First-principles data

Calculations on a (010)-oriented surface of orthorhombic PtPd₅Cu₆ (Cmmm) (12.6 Å thick film) with DFT (PBEsol) (remark: doubtful) yield a density of electronic states g(E) within roughly 0.2 eV on either side of the Fermi level of 1.141 states/eV per atom.
Calculations on the Hg_Cu defect in chalcopyrite CuAlS₂ (I4̄2d) (with 25% mercury) with DFT (PBEsol) yield a computed largest eigenvalue gap in the neighborhood of the Fermi level of 0.977 eV and a computed electronic gap between occupied and empty levels of 0.000 eV. Experiment gives undoped CuAlS2 (I-42d) a band gap of 3.5 eV (optical absorption and thermoreflectance).
With DFT (PBEsol), we obtain for the neutral Cᵢ defect in rhombohedral Ti₃Al₂ (R3̄m) (35-atom supercell, Ti-rich conditions) an E_f of -0.38 eV.
Calculations on a neutral Cd vacancy (site 2 of 5) in Cd7HgS7Se (Cm) (32-atom cell, from the pure elements) with r2SCAN meta-GGA yield an E_f of 4.42 eV.